Simulation summary

Formula, Space group, Case, Functional, Volume [Å³ per atom], measured
TaNbAs2, Imm2, -, PET-OMat-S (machine-learned potential), 18, -
CsRbCd2SbAs, Amm2, -, DFT-PBEsol, 32, -
C8H8N4O2, P21/c, at 2 GPa, r2SCAN+D3(BJ)-ATM, 8, "C8H8N4O2 (P21/c) at ambient pressure: volume 8.95 Å³/atom (100 K, diffraction)"
KMnVF6, P312, -1% biaxial strain in the (0001) plane, DFT-HSE06, 16, -